Formula  Space group  System  Method  Result  experimental value
S  P2_1/c, no. 14  uniaxial strain ∥ [001]: -2.4%  PET-OMAD-S+D3(BJ) (machine-learned potential)  V/N 22 Å³/atom  unstrained S (Fddd): volume = 26.15 Å³/atom (293 K, diffraction)
Ga3PdSr2  P6_3/mmc, no. 194  -  PBEsol  formation energy per atom -0.6 eV per atom  -
GdCuSTe  R-3m  +0.5% uniaxial strain along [0001]  HSE06  magnetization M 1.8 μB/atom  -
Sn2GeS6  R-3  on the lattice of Sn2GeSe6  r2SCAN+rVV10  mean NN distance 2.516 Å; average distance from the S site to its 3 nearest neighbors 2.576 Å  -